{"compound": "LiSbSe2", "space_group": "I41/amd", "system": "+1.5% biaxial strain in the (100) plane, other dimensions held", "method": "PET-OMat-S+D3(BJ) (machine-learned potential)", "energy relative to the unstrained cell [meV/atom]": 3.625, "mean in-plane stress, positive in tension [GPa]": 1.641}
{"compound": "monoclinic ZnLi2O2", "space_group": "P21/c", "method": "DFT (PBE)", "formation energy [eV/atom]": -1.60}
{"compound": "trigonal AlGaBN3", "space_group": "P3m1", "system": "external pressure of 1.5 GPa", "method": "HSE06@PBE", "computed smallest direct gap [eV]": 4.637}
{"compound": "orthorhombic SnSi2O6", "space_group": "C222", "method": "PET-OMat-S (machine-learned potential)", "volume [Å³/atom]": 16.5}
{"compound": "tetragonal In2S2Te", "space_group": "I4/mmm", "method": "DFT (PBEsol)", "density of states within about 0.2 eV of the Fermi level [states/eV per atom]": 0.841}
{"compound": "tetragonal AlMn2V", "space_group": "P42/mmc", "observed": "AlMn2V (L21, Fm-3m): ordered moment = 1.5 μB (for Mn, 298 K, neutron powder diffraction)", "method": "DFT (PBEsol)", "remark": "doubtful", "density of states within about 0.4 eV of the Fermi level [states/eV per atom]": 0.753, "largest spin moment on one atom [μB]": 1.302}
{"compound": "orthorhombic ordered Hf0.25Zr0.5Ti0.25O2", "space_group": "C222", "system": "strained +1.5% in shear between [010] and [100]", "method": "PET-OMat-S (machine-learned potential)", "energy relative to the unstrained cell [meV/atom]": 0.319, "shear stress [GPa]": 0.460}
{"compound": "RbZn4As3", "space_group": "P4/mmm", "system": "+1.5% biaxial strain in the (001) plane, other dimensions held", "method": "DFT (PBE)", "mean distance to the nearest neighbour [Å]": 2.710, "shortest distance from Zn to its first shell of neighbours [Å]": 2.537, "longest distance from Zn to its first shell of neighbours [Å]": 2.688}
{"compound": "Ga3AlAs2Sb2", "space_group": "R3m", "method": "DFT (PBE)", "formation energy [eV/atom]": -0.23}
{"compound": "orthorhombic Zr2PbBaO6", "space_group": "Pmm2", "system": "uniaxial [001] strain of -1.6%", "method": "DFT (PBEsol)", "lattice constant a [Å]": 4.184, "lattice constant b [Å]": 8.361, "lattice constant c [Å]": 4.135, "density [g/cm³]": 7.152, "mean distance to the nearest neighbour [Å]": 2.182, "shortest distance from Zr to its first shell of neighbours [Å]": 2.007}
{"compound": "hexagonal AlTi", "space_group": "P-6m2", "system": "biaxial ε∥ = +3%, (0001) plane", "method": "MEAM (force field)", "volume [Å³/atom]": 17.4}
{"compound": "tetragonal PbSr2O4", "space_group": "I4/mmm", "system": "external pressure of 4 GPa", "observed": "PbSr2O4 (orthorhombic Pbam) at ambient pressure: band gap = 1.75 eV (powder, 300 K, UV-Vis diffuse reflectance)", "method": "HSE06@PBE", "computed smallest direct gap [eV]": 3.136}
{"compound": "trigonal TiSSe", "space_group": "P3m1", "method": "rev-vdW-DF2", "volume [Å³/atom]": 20.5}
{"compound": "MnCdSb2S2", "space_group": "Pm", "method": "SevenNet-l3i5 (machine-learned potential)", "lowest optical phonon at the zone centre (negative if imaginary) [cm⁻¹]": 46.18}
{"compound": "orthorhombic SiZr2TiO8", "space_group": "Pmm2", "method": "DFT (PBE)", "remark": "doubtful", "mean electron effective mass [m_e]": 1.94}
{"compound": "tetragonal PbZrSr2O6", "space_group": "I4/m", "method": "DFT-LDA", "remark": "doubtful: it includes the strain energy of another functional's geometry", "formation energy [eV/atom]": -2.90}
{"compound": "orthorhombic Ni2AuAgF6", "space_group": "Cmcm", "method": "PBE+U", "net magnetic moment [μB/atom]": 0.00}
{"compound": "Cd2SiMoO7", "space_group": "Cm", "method": "MACE-MPA-0 (machine-learned potential)", "volume [Å³/atom]": 14.4}
{"compound": "RbH8InN4", "space_group": "P4/n", "method": "HSE06@PBE", "computed band gap [eV]": 3.81}
{"compound": "wurtzite CdO", "system": "biaxial ε∥ = +1%, (0001) plane", "observed": "CdO (Fm-3m): smallest direct gap = 2.26 eV (polycrystal, optical, degenerate n-type, annealed at 900 C, Burstein shifted, photocurrent spectroscopy)", "method": "PBE0", "computed smallest direct gap [eV]": 1.804}
{"compound": "rhombohedral ZnPbSe2", "space_group": "R3m", "method": "PET-OMat-S (machine-learned potential)", "formation energy [eV/atom]": -0.50}
{"compound": "monoclinic ordered SnS0.5Se1.5", "space_group": "C2", "method": "WC", "remark": "doubtful: it includes the strain energy of another functional's geometry", "formation energy [eV/atom]": -0.27}
{"compound": "Bi2Te2Se", "system": "two-dimensional structure, biaxial in-plane strain ε = +0.8%", "method": "DFT (PBEsol)", "mean distance to the nearest neighbour [Å]": 3.044, "height between the outermost atoms [Å]": 7.143, "shortest distance from Te to its first shell of neighbours [Å]": 3.035, "longest distance from Te to its first shell of neighbours [Å]": 3.035}
{"compound": "hexagonal ordered Ge1.5Si1.5N4", "space_group": "P-6", "system": "biaxial ε∥ = +2%, (0001) plane", "method": "PET-OMAD-S (machine-learned potential)", "lowest optical phonon at the zone centre (negative if imaginary) [cm⁻¹]": 133.9}
{"compound": "monoclinic NiPd2PtGe4", "space_group": "Pm", "system": "biaxial ε∥ = -4.5%, (001) plane", "method": "AM05", "volume [Å³/atom]": 14.9}
{"compound": "monoclinic ordered Al0.5InGa0.5NAs", "space_group": "P2", "system": "uniaxial [010] strain of +0.8%", "method": "MACE-MPA-0 (machine-learned potential)", "energy relative to the unstrained cell [meV/atom]": 0.215, "uniaxial stress, positive in tension [GPa]": 0.458}
{"compound": "rock-salt ZrN", "observed": "bulk modulus = 216 GPa (single crystal, from measured single-crystal elastic constants)", "method": "r2SCAN meta-GGA", "bulk modulus [GPa]": 264}
{"compound": "HfReS2Se2", "system": "sheet, on the lattice of MoReS2Se2", "method": "DFT-LDA", "density of states within about 0.2 eV of the Fermi level [states/eV per atom]": 0.507}
{"compound": "Ti3Mo3Al2C4", "space_group": "P3m1", "method": "MACE-MPA-0 (machine-learned potential)", "elastic constant C44 [GPa]": 124.9, "Poisson's ratio (Hill average)": 0.251, "longitudinal speed of sound in a polycrystal [km/s]": 7.780, "transverse speed of sound in a polycrystal [km/s]": 4.485, "elastic Debye temperature [K]": 641.7}
{"compound": "orthorhombic Li3PS2Se2", "space_group": "Fmm2", "method": "HSE06@PBE", "remark": "doubtful: the step to a band edge, which was taken from another method's bands, may not hold here", "computed band gap [eV]": 2.81}
{"compound": "tetragonal ordered Ti0.5Hf0.5", "space_group": "P4/mmm", "method": "DFT (PBE)", "remark": "doubtful: it includes the strain energy of another functional's geometry", "energy relative to the Pmm2 structure [meV/atom]": 82.19}
{"compound": "rhombohedral PtNi", "space_group": "R-3m", "system": "biaxial ε∥ = -1%, (0001) plane", "observed": "unstrained Pt0.5Ni0.5 (alloy, disordered fcc, Fm-3m): band gap = 0 eV (a metal, no gap)", "method": "DFT (PBE)", "computed band gap [eV]": 0.00}